{"formula": "Zr2TaRu6In3", "sg": "Cmmm, orthorhombic", "xc": "PET-OMAD-S (machine-learned potential)", "remark": "without LO-TO splitting", "maximum zone-center phonon frequency (no LO-TO splitting) [cm-1]": 247}
{"formula": "CaF2", "sg": "Fm-3m", "xc": "r2SCAN+D3(BJ)-ATM", "atomic volume [Å³/atom]": 13.3, "lab value": "volume = 13.58 Å³/atom (diffraction)"}
{"formula": "ZrPt8", "sg": "I4/mmm, tetragonal", "xc": "EAM (force field)", "atomic volume [Å³/atom]": 16.0}
{"formula": "Ta3Nb5Pt2", "sg": "Amm2, orthorhombic", "case": "sheared by +1.2% between the [010] and [100] axes", "xc": "DFT (PBEsol)", "remark": "without LO-TO splitting", "maximum zone-center phonon frequency (no LO-TO splitting) [cm-1]": 232}